First-principles data

compound  symmetry  case  experiment  method  remark  result
FeMn intermetallic  Pm-3m, cubic  -  -  r²SCAN  -  formation energy 0.25 eV/atom
MnFe2PtPd2 intermetallic  P4mm, tetragonal  -  -  GGA-PBEsol  -  density 11.76 g/cm³; mean distance to the nearest neighbour 2.647 Å; lattice constant a 2.713 Å; lattice constant c 11.02 Å; mean distance from the Pd site to its 12 nearest neighbours 2.672 Å
Lu2AsTe  P3m1, trigonal  -  -  HSE06  doubtful: it includes the strain energy of another functional's geometry  energy relative to the P63/mmc order 54.46 meV/atom
vanadium chromium germanide (V6CrGe)  Pm-3, cubic  +2.4% uniaxial deformation along [001]  -  LDA  -  density of states within about 0.2 eV of the Fermi level 0.901 states/eV per atom
anatase titanium(IV) oxide  I4_1/amd, tetragonal  +0.75% shear deformation between [001] and [110]  unstrained TiO2 (anatase, I41/amd): smallest direct gap = 3.98 eV (experiment quoted from earlier work)  LDA  -  calculated smallest direct gap 2.411 eV
Sn2Si5C  I-4, tetragonal  (001)-plane biaxial strain: +3.6%  -  r²SCAN  doubtful: the gap is so narrow that the bands may be crossed or inverted  calculated smallest direct gap 0.251 eV
AgInSiSe4  I-4, tetragonal  -  -  PET-OMAD-S (machine-learned potential)  -  elastic constant C44 24.95 GPa; Poisson's ratio (Hill average) 0.258; longitudinal speed of sound in a polycrystal 3.347 km/s; transverse speed of sound in a polycrystal 1.911 km/s; elastic Debye temperature 216.6 K
Li2RaSiSe4  I-42m, tetragonal  -  -  r²SCAN  -  volume 26.2 Å³/atom